## monoclinic Na3TaF8 (sodium octafluorotantalate) (C2/c, #15), +1% (100) biaxial strain
PBEsol results
V/N: 12.6 Å³ per atom
expt.: unstrained Na3TaF8 (C2/c): volume 12.42 Å³/atom (diffraction)

## Ag2MnSiS4 (I-42m), spins parallel
r2SCAN results
V/N: 21.4 Å³ per atom

## tetragonal ZrNi2In5 (I4/mmm, #139), +1.5% (001) biaxial strain
PBEsol results
V/N: 18.6 Å³ per atom

## 51R-silicon carbide, uniaxial strain ε = +2.4% along [0001]
Tersoff (force field) results
V/N: 10.3 Å³ per atom
expt.: unstrained SiC (51-layer polytype, R3m): volume 10.34 Å³/atom (diffraction)

## triclinic Cu2ZnZrSSe3 (P1, #1)
PET-MAD-S 1.6 (machine-learned potential) results
V/N: 22.2 Å³ per atom

## trigonal HfTi2Te6 (P-31m, #162), -2.4% (0001) biaxial strain
r2SCAN+D3(BJ) results
V/N: 27.5 Å³ per atom

## cubic UIrSb (F-43m, #216)
PBEsol results
V/N: 22.9 Å³ per atom

## WSn4C5 (P3m1)
PET-OMat-S (machine-learned potential) results
V/N: 15.7 Å³ per atom

## tetragonal Ba2Au6SiGe (P4mm, #99)
PET-OMat-S (machine-learned potential) results
V/N: 23.7 Å³ per atom

## B1 indium nitride, -0.8% (001) biaxial strain
PBEsol results
V/N: 12.5 Å³ per atom
expt.: unstrained InN (P63mc): volume 15.39 Å³/atom (diffraction)

## rhombohedral Fe3Ni5 (R-3m, #166), -0.8% (0001) biaxial strain
MEAM (force field) results
V/N: 11.2 Å³ per atom

## hcp Ar (P63/mmc), at 4 GPa
r2SCAN+rVV10 results
V/N: 25.4 Å³ per atom